First-principles data

| formula | space group | system | measured | functional | V/N [Å^3/atom] |
|---|---|---|---|---|---|
| GeTiO3 | Amm2 | - | - | DFT (LDA) | 11.6 |
| Cu19Pd7Fe2 | P4mm | - | - | DFT-PBE | 12.9 |
| 3C-GaP | - | biaxial ε∥ = +1.2%, (001) plane | unstrained GaP (F-43m): volume = 20.24 Å³/atom (diffraction) | MACE-MPA-0 (machine-learned potential) | 21.1 |
| HfSnSi2O8 | P2 | +2% biaxial strain in the (010) plane | - | DFT-PBE | 11.5 |
| half-Heusler BiCoZr | - | uniaxial strain ε = +1.5% along [110] | - | PET-OMAD-S (machine-learned potential) | 19.4 |
| Al2InYAs4 | P4/mmm | - | - | DFT (r2SCAN) | 21.5 |
| MoNbN2 | Pmma | - | - | PET-OMAD-S (machine-learned potential) | 10.2 |
| AlMo2WN4 | Cm | - | - | MACE-MPA-0 (machine-learned potential) | 11.9 |
| W6C5 | C2/m | +1.5% uniaxial strain along [100] | - | DFT (LDA) | 10.8 |
| NiPt | P3m1 | spins alternating (11-20) planes | - | DFT-PBE | 13.6 |
| PbSiGe6 | Amm2 | uniaxial strain ε = +0.8% along [010] | - | GFN1-xTB (tight binding) | 26.1 |
| tetragonal CsO2 | - | biaxial ε∥ = -3.6%, (001) plane | unstrained CsO2 (I4/mmm): volume = 24.55 Å³/atom (diffraction) | PET-OMAD-S (machine-learned potential) | 20.8 |